Compound & Space group & System & Functional & Remark & Result & lab value \\
\hline
ordered Ge$_{0.3}$Si$_{0.7}$ & Cm, no. 8 & +2.4% axial strain along [100] at fixed cross-section & GFN1-xTB (tight binding) & - & average electron effective mass 0.33 m_e & - \\
Al$_2$NP & R3m, no. 160 & +3% biaxial (0001) strain at constant perpendicular cell length & WC & - & calculated bandgap 0.00 eV & - \\
Sn$_2$Cu$_3$Ni$_3$ & Pmm2, no. 25 & - & PET-OMat-S (machine-learned potential) & - & G$_{Hill}$ 44.44 GPa; Hill-averaged Young's modulus 120.3 GPa & - \\
SnTaSr$_2$O$_6$ & P4/mmm, no. 123 & - & PBE & - & formation energy from the elements -2.52 eV/atom & - \\
SiO$_2$ & P6$_2$22, no. 180 & +1.5% uniaxial strain parallel to [1$\bar{1}$00] & BKS (force field) & - & strain-induced change in total energy 1.311 meV per atom; longitudinal stress in uniaxial tension (+) or compression (−) 2.052 GPa & - \\
MoCrMg$_2$O$_8$ & Amm2, no. 38 & -1.5% uniaxial strain parallel to [100] & PET-OMat-S (machine-learned potential) & - & volume per atom 13.0 A^3/atom & - \\
SnZrBa$_2$Se$_6$ & P4/mmm, no. 123 & - & RPBE & - & density of states N(E) averaged over approximately E$_F$ ± 0.2 eV 0.388 states/eV per atom & - \\
HgCs$_2$PBr$_6$ & P4/mmm, no. 123 & - & r²SCAN & - & ρ 4.856 g/cm^3; mean distance to the closest neighbouring atom 2.901 Å; length of lattice vector a 5.451 Å; c lattice constant 11.24 Å; average distance from the Hg site to its 4 nearest neighbors 2.725 Å & - \\
Co$_9$WTa$_2$ & R3m, no. 160 & -0.75% uniaxial strain parallel to [0001] & PBEsol & - & volume per atom 11.3 A^3/atom & - \\
Al$_4$P$_2$AsSb & R3m, no. 160 & - & r2SCAN0 & - & calculated bandgap 1.77 eV & - \\
Ru$_3$Cr$_3$AsP$_2$ & Amm2, no. 38 & - & PBE & - & length of lattice vector a 3.747 Å; lattice constant b 10.70 Å; c lattice constant 6.172 Å & - \\
Ga4PAs3 & Pc & +1% biaxial strain in the (010) plane & PW91 & - & strain-induced change in total energy 2.014 meV per atom; average in-plane stress (tensile positive) 1.424 GPa & - \\
SnHfO$_4$ & R$\bar{3}$m, no. 166 & - & r²SCAN & - & ρ 9.268 g/cm^3; mean distance to the closest neighbouring atom 2.174 Å; length of lattice vector a 3.527 Å; c lattice constant 18.02 Å; average distance from the Sn site to its 8 nearest neighbors 2.195 Å & - \\
Co$_3$Fe$_5$ & Im$\bar{3}$m, no. 229 & (111) plane strained biaxially by +3% & LDA & - & magnetic moment 2.27 μ_B/atom & - \\
Mn6GaAl & Cmmm & +2.4% biaxial strain in the (001) plane, other dimensions held & PBEsol & - & magnetic moment 0.42 μ_B/atom & - \\
NbHfCaSrO$_6$ & F$\bar{4}$3m, no. 216 & - & r²SCAN & - & ρ 6.178 g/cm^3; mean distance to the closest neighbouring atom 2.181 Å; length of lattice vector a 8.104 Å; average distance from the Nb site to its 6 nearest neighbors 2.005 Å & - \\
Cu$_2$SrSb$_2$ & P4/nmm, no. 129 & (001) plane strained biaxially by +0.5% & r²SCAN & - & length of lattice vector a 4.586 Å; c lattice constant 10.73 Å; ρ 6.742 g/cm^3; mean distance to the closest neighbouring atom 2.787 Å; minimum distance from Sr to its nearest neighbors 3.425 Å; maximum distance from Sr to its first-shell neighbors 3.927 Å & unstrained Cu2SrSb2 (CaBe2Ge2-type tetragonal, P4/nmm): a = 4.516, c = 10.901 Å (300 K, powder XRD) \\
AlCuCl$_4$ & Cmmm, no. 65 & under 6 GPa pressure & PBEsol & doubtful & length of lattice vector a 7.645 Å & - \\
Sr2ZrFeO6 & Fm-3m & -0.8% uniaxial strain along [110] & MACE-MPA-0 (machine-learned potential) & - & volume per atom 13.2 A^3/atom & - \\
Mo$_2$O$_3$S$_3$ & Cmm2, no. 35 & - & r2SCAN+rVV10 & - & calculated bandgap 0.00 eV & - \\
ordered BiTe$_{0.5}$Se$_{0.5}$ & P3m1, no. 156 & +1.5% axial strain along [11$\bar{2}$0] at fixed cross-section & PBE+D3(BJ) & - & mean distance to the closest neighbouring atom 3.016 Å; minimum distance from Bi to its nearest neighbors 2.894 Å; maximum distance from Bi to its first-shell neighbors 3.405 Å & - \\
CoFeSi$_4$ & R$\bar{3}$m, no. 166 & (0001) plane strained biaxially by -2.4% & LDA & - & calculated bandgap 0.00 eV & - \\
Cr$_4$C$_3$N & Pm$\bar{3}$m, no. 221 & - & LDA & not the ground state & magnetic moment 0.52 μ_B/atom & - \\
Al$_2$AgCo & P4mm, no. 99 & - & MACE-MPA-0 (machine-learned potential) & - & formation energy from the elements -0.12 eV/atom & - \\
rock-salt ZrN & Fm-3m & +2.4% biaxial strain in the (001) plane & r²SCAN & without LO-TO splitting & highest phonon wavenumber at q = 0 (without LO–TO splitting) 505 cm^-1 & - \\
VMn$_2$BiO$_7$ & Cm, no. 8 & (001) plane strained biaxially by +2% & MACE-MPA-0 (machine-learned potential) & - & volume per atom 13.2 A^3/atom & - \\
GeC5 & P3m1 & +1.2% biaxial strain in the (0001) plane & r²SCAN & - & average electron effective mass 0.42 m_e & - \\
NbPb$_2$C$_2$Sn & Imm2, no. 44 & under 3 GPa pressure & PBEsol & - & density of states N(E) averaged over approximately E$_F$ ± 0.2 eV 0.680 states/eV per atom & - \\
ordered Si$_{0.5}$Sn$_{0.5}$ & Pmma, no. 51 & -3.6% biaxial (100) strain at constant perpendicular cell length & PET-MAD-S 1.6 (machine-learned potential) & without LO-TO splitting & highest phonon wavenumber at q = 0 (without LO–TO splitting) 462 cm^-1 & - \\
B2 ScPt & Pm-3m & - & rev-vdW-DF2 & - & elastic modulus C$_{44}$ 58.49 GPa; Hill-averaged Poisson ratio 0.360; longitudinal sound speed in the polycrystalline material 4.264 km/s; v$_t$ (polycrystal) 1.993 km/s; elastic Debye temperature θ$_D$ 256.4 K & Debye temperature = 227 K (CsCl type, calorimetric, extrapolated to 0 K) \\
Cu$_2$GeTe$_3$ & Imm2, no. 44 & (100) plane strained biaxially by -2% & PBE & - & density of states N(E) averaged over approximately E$_F$ ± 0.2 eV 0.203 states/eV per atom & - \\
AlAg & P$\bar{6}$m2, no. 187 & (0001) plane strained biaxially by -0.8% & PW91 & - & volume per atom 17.0 A^3/atom & unstrained AlAg (R-3m): volume = 17.18 Å³/atom (diffraction) \\